Task: estimate the DFT-LDA result for cubic boron monoarsenide [No. 216] (12 GPa).
Answer: calculated minimum direct band gap 3.444 eV
In experiments on BAs (zinc blende, F-43m) at ambient pressure, the smallest direct gap is 4.12 eV (300 K, spectroscopic ellipsometry).

Q: What does r2SCAN+rVV10 give for InBPSb [No. 160] ((0001) plane strained biaxially by +3%, remaining dimensions unchanged)?
A: The calculated minimum direct band gap is 0.535 eV.

Q: What does HSE06 hybrid DFT give for MgO [Fm-3m] (-1.5% biaxial strain in the (001) plane)?
A: The calculated minimum direct band gap is 6.599 eV.
Experiment gives unstrained MgO (Fm-3m) a band gap of 7.6 eV.

Task: estimate the GW (G0W0@PBEsol) result for ScInAlN₃ [No. 156] (+3% strain along [0001], no Poisson relaxation).
Answer: calculated minimum direct band gap 3.220 eV

Q: What does mBJ give for rock-salt strontium monoselenide [No. 225] ((001) biaxial strain, ε = -3.6%)?
A: The calculated minimum direct band gap is 3.339 eV.
In the lab, unstrained SrSe (NaCl structure, Fm-3m) shows a smallest direct gap of 4.47 eV (2 K, at X).

Task: estimate the HSE06 hybrid DFT result for zinc-blende aluminium phosphide.
Answer: calculated minimum direct band gap 4.216 eV
In the lab, it shows a smallest direct gap of 3.62 eV.

Task: estimate the DFT (PBEsol) result for Zn₂SSe [No. 156] ((0001) biaxial strain, ε = +0.8%).
Answer: calculated minimum direct band gap 1.464 eV

Q: What does HSE06 hybrid DFT give for zinc-blende BP [F-43m]?
A: The calculated minimum direct band gap is 4.376 eV.
Experiment gives BP (F-43m) a smallest direct gap of 4.25 eV (film, photo- and electroreflectance).

Q: What does WC give for β-dimagnesium silicide (+3% strain along [001], no Poisson relaxation)?
A: The calculated minimum direct band gap is 1.681 eV.
In the lab, unstrained Mg2Si (Fm-3m) shows a smallest direct gap of 2.17 eV.

Task: estimate the HSE06@PBE result for lithium carbodiimide [No. 139].
Answer: calculated minimum direct band gap 4.828 eV

Q: What does GW (G0W0@PBE) give for antifluorite disodium selenide ((111) biaxial strain, ε = +0.5%)?
A: The calculated minimum direct band gap is 3.519 eV.

Q: What does HSE06@PBE give for aluminum trichloride [No. 167]?
A: The calculated minimum direct band gap is 4.793 eV.